Calculations on Pb3SiC2 (#156) with rev-vdW-DF2 yield a density of 8.997 g/cm³, a mean distance to the nearest neighbour of 2.264 Å, a lattice constant a of 3.373 Å, a lattice constant c of 12.62 Å and a mean distance from the Pb site to its first shell of neighbours of 2.365 Å.
Calculations on spinel NiCr2O4 (#227) ([001] axis strained uniaxially by -0.75%) with rigid-ion Morse (force field) yield a volume of 10.5 Å³ per atom. Experiment gives unstrained NiCr2O4 (Fd-3m) a volume of 10.24 Å³/atom (302 K, diffraction).
Calculations on a 2D slab of BiSbTe3 (+0.8% equibiaxial in-plane strain) with PBEsol+D3(BJ) yield an electron affinity of 4.30 eV.
With SevenNet-0 (machine-learned potential), we obtain for Sn4Ge2SeTe5 (#156) (-1.5% biaxial strain parallel to (0001)) a volume of 30.4 Å³ per atom.
With PBEsol, we obtain for HfZr3Se8 (#65) a volume of 22.5 Å³ per atom.
Calculations on Al5As2Sb3 (#119) (+0.5% biaxial strain parallel to (001)) with PBE+D3(BJ) yield a lowest optical phonon at the zone centre (negative if imaginary) of 54.64 cm⁻¹.
Calculations on Ru3PtPdNi (#25) with PBEsol yield a density of states within about 0.2 eV of the Fermi level of 1.542 states/eV per atom.
Calculations on AuAgIn (F-43m) with PBEsol yield a formation energy of -0.07 eV per atom.
With PBE+D3(BJ), we obtain for Ga2Se2Te (#160) a volume of 22.9 Å³ per atom. Experiment gives Ga2Se2Te (I41md) a volume of 28.26 Å³/atom (diffraction).
Calculations on LaLu2AlO6 (#156) with LAK yield an electron effective mass of 0.52 electron masses.
With rev-vdW-DF2, we obtain for SnWS3Se (#156) a formation energy of -0.42 eV per atom.
Calculations on Fe5Co2MnNi2 (#123) (uniaxially strained by -3% along [100], zero transverse strain) with CHGNet 0.3.0 (machine-learned potential) yield an energy relative to the unstrained cell of 4.004 meV/atom and a uniaxial stress, positive in tension of -3.583 GPa.
Calculations on cubic perovskite SrHfO3 with HSE06@PBE yield a theoretical smallest direct gap of 5.857 eV. In the lab, SrHfO3 (Pnma) shows a band gap of 6.1 eV (film, spectroscopic ellipsometry).
Calculations on TaS2 (#194) (with the lattice vectors of TaSe2) with PBE yield a theoretical band gap of 0.00 eV.
With PBE, we obtain for CsInOS (#25) (external pressure of 4.5 GPa) a longest distance from Cs to its first shell of neighbours of 2.764 Å and a change in volume of -9.261 %.
With PBE+D3(BJ), we obtain for In3GaSe3S (#156) a lowest optical phonon at the zone centre (negative if imaginary) of 18.59 cm⁻¹.
With MACE-MPA-0+D3(BJ) (machine-learned potential), we obtain for InScZnO4 (#160) ([1-100] axis strained uniaxially by +1.5%) an energy relative to the unstrained cell of 1.191 meV/atom and a uniaxial stress, positive in tension of 2.006 GPa.
Calculations on Ni8PI (#81) (with the lattice vectors of Pd8PI) with LDA yield a density of states within about 0.2 eV of the Fermi level of 1.606 states/eV per atom, a spin polarisation near the Fermi level of -54.49 % and a largest spin moment on one atom of 0.425 μB.
With PBEsol, we obtain for VNbO4 (#65) ([100] axis strained uniaxially by -3.6%) a longest distance from V to its first shell of neighbours of 1.982 Å and a mean transverse strain of 0.955 %.
Calculations on BaCaNb2O6 (#123) with PBE (remark: doubtful) yield a density of states within about 0.2 eV of the Fermi level of 0.244 states/eV per atom.
With PBE+U, we obtain for AgCrSe2 (#160) (+3% biaxial strain parallel to (11-20)) a largest spin moment on one atom of 3.421 μB. Experimentally, unstrained AgCrSe2 (layered R3m, ordered Ag) has an ordered moment of 2.58 μB (for Cr, 1.5 K, neutron powder diffraction).
Calculations on PtSSe (C2/m) (-2.4% biaxial strain in the (001) plane) with PBE+D3(BJ) yield a longest distance from Se to its first shell of neighbours of 2.518 Å and a strain normal to the (001) plane of 0.246 %.
Calculations on TaNb2MoCo8 (#115) with MACE-MPA-0 (machine-learned potential) yield a lowest optical phonon at the zone centre (negative if imaginary) of 59.42 cm⁻¹.
With vdW-DF2, we obtain for KAlNb2O6 (#123) (remark: doubtful: it includes the strain energy of another functional's geometry) a formation energy of -2.57 eV per atom.
Calculations on HfTi3O8 (#3) with PBEsol yield a lattice constant a of 4.639 Å, a lattice constant b of 5.550 Å, a lattice constant c of 4.960 Å, a density of 5.853 g/cm³, a mean distance to the nearest neighbour of 1.891 Å and a β of the conventional cell of 90.95 °.
With rev-vdW-DF2, we obtain for h-BN ([1-100], [11-20] shear strain component = +1.12%) (remark: without LO-TO splitting) a highest zone-center phonon of 1353 cm⁻¹. In the lab, unstrained BN (hexagonal layered (h-BN), P63/mmc) shows a highest zone-centre phonon of 1365 cm⁻¹ (powder, Raman spectroscopy).
Calculations on GeC3O8 (C2) with HSEsol yield a theoretical band gap of 6.44 eV.
Calculations on Cr3SiO8 (Pmmm) (+2.4% uniaxial strain along [001], other dimensions held) with PBE yield a magnetic moment of 0.50 μB per atom.
With PBEsol, we obtain for a 2D slab of HfSe2 an electron effective mass of 0.30 electron masses.
With PBE+U, we obtain for BaSrZr2O6 (#25) an electron effective mass of 0.61 electron masses.
Calculations on TiVCo2Si2 (#11) (+1% biaxial strain parallel to (001)) with MACE-MPA-0 (machine-learned potential) yield an energy relative to the unstrained cell of 2.135 meV/atom and a mean in-plane stress, positive in tension of 2.686 GPa.
With LDA, we obtain for GaAs (#194) a density of states within about 0.2 eV of the Fermi level of 0.431 states/eV per atom and a mean Fermi velocity of 8.620 10⁵ m/s.